ordered In0.5Ga2.5Te2 in #8
functional: DFT (LDA)
cell volume per atom: 24.5 A^3/atom

ordered ReS1.2Se0.8 in #8
functional: rVV10
cell volume per atom: 19.6 A^3/atom

RbLaIn2Cl6 in R3, +1.6% biaxial strain in the (10-10) plane
functional: DFT (r2SCAN)
cell volume per atom: 36.3 A^3/atom

ordered Mg0.25Cd0.75S in #215
functional: DFT (r2SCAN)
cell volume per atom: 24.7 A^3/atom

VIrGa in #107
functional: DFT-PBEsol
cell volume per atom: 13.6 A^3/atom

B20 RuGe in #198
functional: DFT (r2SCAN)
cell volume per atom: 14.3 A^3/atom

HgZn5S4Se2 in P3m1
functional: DFT (r2SCAN)
cell volume per atom: 21.6 A^3/atom

ScRhZn4 in #216, +2.4% [001] uniaxial strain
functional: DFT-PBEsol
cell volume per atom: 14.3 A^3/atom

In2Al3PAs4 in I-4m2, at 8 GPa
functional: DFT-PBEsol
cell volume per atom: 22.1 A^3/atom

CdI2-type silicon disulfide in #164
functional: vdW-DF-C09
cell volume per atom: 17.8 A^3/atom
experimental value: SiS2 (I-42d): volume 21.34 Å³/atom (diffraction)

Ge2TiNbO6 in #146
functional: vdW-DF2
cell volume per atom: 15.7 A^3/atom

ordered Sn0.125Ge0.25Si0.625 in #160
functional: MS2
cell volume per atom: 22.4 A^3/atom

Na2CdGeSeS3 in Cm
functional: vdW-DF3-opt1
cell volume per atom: 21.5 A^3/atom

omega-phase niobium, +1.5% [1-100] uniaxial strain
functional: DFT (r2SCAN)
cell volume per atom: 18.5 A^3/atom
experimental value: unstrained Nb (Im-3m): volume 17.98 Å³/atom (diffraction)

BaLaCd2Zn2 in #164
functional: DFT (r2SCAN)
cell volume per atom: 28.1 A^3/atom

ZrNb2CN2 in #139
functional: GAM
cell volume per atom: 11.5 A^3/atom

2H-tungsten disulfide in #194
functional: rev-vdW-DF2
cell volume per atom: 18.0 A^3/atom
experimental value: volume 17.68 Å³/atom (diffraction)

LiAl2NbO6 in #146
functional: DFT (r2SCAN)
cell volume per atom: 9.5 A^3/atom

Ca2ZnO3 in #71
functional: DFT-PBEsol
cell volume per atom: 12.2 A^3/atom

MnRuNiAl in F-43m
functional: AM05
cell volume per atom: 12.4 A^3/atom

CaCN2 (calcium cyanamide) in #166
functional: PET-OMAD-S (machine-learned potential)
cell volume per atom: 14.3 A^3/atom
experimental value: volume 14.54 Å³/atom (diffraction)

ordered Cd0.5Hg0.25Zn0.25Te in #115
functional: DFT-PBEsol
cell volume per atom: 32.7 A^3/atom

RbScSbH in #156
functional: DFT (LDA)
cell volume per atom: 28.3 A^3/atom

FeN in I4/mmm
functional: hybrid DFT (HSE06)
cell volume per atom: 9.5 A^3/atom
experimental value: FeN (F-43m): volume 9.99 Å³/atom (diffraction)